{"formula": "CaLiBi", "sg": "P6₃/mmc", "xc": "r2SCAN", "volume per atom [Å³/atom]": 26.1}
{"formula": "SbBPAs", "sg": "R3m", "xc": "PET-OMAD-S (machine-learned potential)", "volume per atom [Å³/atom]": 18.2}
{"formula": "C₈H₉NOSe", "sg": "P1̄", "case": "at 1.5 GPa", "xc": "rVV10", "volume per atom [Å³/atom]": 9.2}
{"formula": "Co₅Ru₄", "sg": "I4/mmm", "xc": "MS-B86bl", "calculated band gap [eV]": 0.00}
{"formula": "VWIr₁₀", "sg": "Imm2", "xc": "r2SCAN", "calculated density [g/cm^3]": 20.91, "average nearest-neighbor distance [angstrom]": 2.687, "lattice parameter a [angstrom]": 8.239, "b-axis length [angstrom]": 8.737, "lattice parameter c [angstrom]": 4.758, "W-site bond length averaged over the 12 nearest neighbours [angstrom]": 2.733}
{"formula": "InAl₂B₂Sb₄P", "sg": "Imm2", "xc": "MACE-MPA-0 (machine-learned potential)", "frequency of the lowest Γ-point optical mode (negative values denote imaginary frequencies) [cm⁻¹]": 52.27}
{"formula": "Zr₅Au₃", "sg": "P4/mmm", "xc": "MS1", "electronic density of states near the Fermi level (within about 0.2 eV) [states/eV per atom]": 0.692}
{"formula": "Li₂HgSiSSe₃", "sg": "Cm", "xc": "MACE-MPA-0 (machine-learned potential)", "frequency of the lowest Γ-point optical mode (negative values denote imaginary frequencies) [cm⁻¹]": 33.28}
{"formula": "C₄Br₄S₃", "sg": "P1̄", "case": "+0.75% biaxial strain in the (010) plane", "xc": "r²SCAN+D3(BJ)", "volume per atom [Å³/atom]": 23.0}
{"formula": "NaLiNb₂S₄", "sg": "P3̄m1", "xc": "PET-OMAD-S (machine-learned potential)", "formation energy per atom [eV per atom]": -1.37}
{"formula": "lead monotelluride", "sg": "P6₃/mmc", "case": "+1% uniaxial strain along [0001]", "xc": "PBEsol", "optical reflectance for 589 nm light [%]": 62.79, "refractive index at 589 nm": 4.933, "extinction coefficient k at 589 nm": 4.223, "refractive index at 193 nm": 0.544, "extinction coefficient k at 193 nm": 1.916, "measured": "unstrained PbTe (rock salt, Fm-3m): refractive index = 5.7 (300 K)"}
{"formula": "Mg₄HgPbSe₄Te₂", "sg": "Cm", "xc": "PBEsol", "effective mass of electrons [mₑ]": 0.21}
{"formula": "delafossite CuAlO2", "sg": "R-3m", "case": "+2% uniaxial strain along [0001], other dimensions held", "xc": "HSE06", "calculated band gap [eV]": 3.26}
{"formula": "MoWO₆", "sg": "P4mm", "case": "-3% biaxial strain in the (001) plane", "xc": "PBEsol", "frequency of the lowest Γ-point optical mode (negative values denote imaginary frequencies) [cm⁻¹]": -151.9}
{"formula": "Cd₄La₃YPd₈", "sg": "R3̄m", "xc": "MS-B86bl", "calculated band gap [eV]": 0.00}
{"formula": "wurtzite indium monophosphide", "case": "-1.6% biaxial strain in the (10-10) plane", "xc": "RS-DDH", "calculated band gap [eV]": 1.32, "measured": "InP (P63mc): band gap = 1.42 eV (nanostructure, 300 K, photoluminescence)"}
{"formula": "Hf₂V₃Mo₂", "sg": "R3̄m", "xc": "HSE06", "remark": "doubtful: this method may have relaxed the cell to another structure than the given one", "electronic density of states near the Fermi level (within about 0.2 eV) [states/eV per atom]": 0.595}
{"formula": "FePtPdCo", "sg": "I-4m2", "xc": "PBEsol", "remark": "doubtful", "MAE (positive for easy axis) [meV per atom]": 0.644, "K_u [MJ/m³]": 7.907}
{"formula": "Ba₃ZrTi₂O₉", "sg": "Amm2", "case": "-1% biaxial strain in the (001) plane", "xc": "AK13", "remark": "doubtful", "hole eff. mass (directional harmonic avg.) [mₑ]": 1.706}
{"formula": "lithium orthophosphate", "sg": "I4̄2m", "xc": "HSE06", "formation energy per atom [eV per atom]": -2.54, "measured": "Li3PO4 (phase not stated): formation enthalpy = -2095.8 kJ/mol, or -2.7152 eV/atom (298.15 K)"}
{"formula": "Ba₂SbTaO₆", "sg": "R3̄", "case": "at 6 GPa", "xc": "r2SCAN", "volume per atom [Å³/atom]": 14.7}
{"formula": "Na₃GaTe₄", "sg": "I4̄2m", "xc": "PBEsol", "formation energy per atom [eV per atom]": -0.34}
{"formula": "Pd5PtC2", "sg": "C2", "xc": "r2SCAN", "formation energy per atom [eV per atom]": 0.15}
{"formula": "BiOF", "case": "sheet", "xc": "PBEsol", "calculated lowest direct bandgap [eV]": 4.023}